First-principles data

## Pb2SnNb3O9 [P-3m1], +1.6% biaxial strain in the (0001) plane
PET-OMAD-S (machine-learned potential) results
volume: 13 Å³/atom

## VCo2NiSi2 [P21/m]
PBE results
volume: 12 Å³/atom

## Sr2PbZrO6 [Fm-3m]
PBE results
volume: 15 Å³/atom

## In2AlNSb2 [Imm2]
PET-OMAD-S (machine-learned potential) results
volume: 25 Å³/atom

## Mg2ZnO3 [P-3m1], +2% biaxial strain in the (0001) plane
PBE+D3(BJ) results
volume: 10 Å³/atom

## Zn4S3Se [Pm], ε_[001] = -0.75%, uniaxial
Stillinger-Weber (force field) results
volume: 21 Å³/atom

## CuAl3 [R-3m], +1.5% biaxial strain in the (11-20) plane
EAM (force field) results
volume: 15 Å³/atom

## BiFeO3 [R3c], -1.5% biaxial strain parallel to (0001)
PET-OMat-S (machine-learned potential) results
remark: not the ground state
volume: 13 Å³/atom
observed: unstrained BiFeO3 (R3c): volume 12.48 Å³/atom (diffraction)

## Hf4CN3 [C2/m], ordered, space group C2/m, 38% unlike pairs
r2SCAN results
volume: 12 Å³/atom

## HgMg2S3 [P63mc]
MACE-MPA-0 (machine-learned potential) results
volume: 25 Å³/atom

## zinc-blende AlP [F-43m]
GFN1-xTB (tight binding) results
volume: 22 Å³/atom

## Ti4Cu5Ni [P4/mmm]
PBE results
volume: 14 Å³/atom

## ScSbSeTe2 [R3m]
PBE+D3(BJ) results
volume: 28 Å³/atom

## Sr2MnCoO6 [P4/mmm]
PET-OMat-S (machine-learned potential) results
volume: 12 Å³/atom

## Cs2SnBr2I4 [Imm2], ε_[001] = -1.6%, uniaxial
PBE results
volume: 46 Å³/atom

## BaZnOS [Cmcm], -3% uniaxial strain along [100]
PBEsol results
volume: 19 Å³/atom
observed: unstrained BaZnOS (Cmcm): volume 19.47 Å³/atom (240 K, diffraction)